Simulation summary

Calculations on Ga4SbAs3 in P-43m with SOGGA yield an atomic volume of 23.8 A^3/atom.
With vdW-DF2, we obtain for RbLi2As in R-3m an atomic volume of 26.8 A^3/atom.
With PET-OMat-S (machine-learned potential), we obtain for ZrTiNbN3 in P312 an atomic volume of 11.3 A^3/atom.
With DFT-r2SCAN, we obtain for Y2GaTe in R-3m an atomic volume of 27.6 A^3/atom.
With DFT-r2SCAN, we obtain for Cs2RbInI4 in P2/m an atomic volume of 52.5 A^3/atom.
Calculations on Pb3GeSn2 in P3m1 with DFT-PBEsol yield an atomic volume of 35.9 A^3/atom.
With SevenNet-l3i5 (machine-learned potential), we obtain for HfTa2TiN2 in Pm an atomic volume of 13.6 A^3/atom.
Calculations on Y3RhAl3Ge2 in P-62m with DFT-PBEsol yield an atomic volume of 19.2 A^3/atom.
Calculations on WAl in P4/nmm with DFT (LDA) yield an atomic volume of 15.0 A^3/atom.
With MS1, we obtain for YAlO3 in R32 an atomic volume of 11.4 A^3/atom. In the lab, YAlO3 (P63/mmc) shows a volume of 12.34 Å³/atom (diffraction).
Calculations on WAg2Cu in I4/mmm with r2SCAN+SOC yield an atomic volume of 15.3 A^3/atom.
Calculations on PtAg3 in Pm-3m (under uniaxial strain of +1% in the [001] direction) with vdW-DF2 yield an atomic volume of 19.2 A^3/atom.
Calculations on ordered AlP0.6Sb0.4 in R3m with DFT-PBEsol yield an atomic volume of 23.7 A^3/atom.
With DFT-r2SCAN, we obtain for SnPbGe3Si3 in Pm (-2% (001) biaxial strain) an atomic volume of 24.2 A^3/atom.
With PET-OMat-S (machine-learned potential), we obtain for Zn3InAlSe3S3 in P1 an atomic volume of 24.0 A^3/atom.
With r2SCAN+D3(BJ), we obtain for Hf2TiSe6 in R-3 an atomic volume of 24.1 A^3/atom.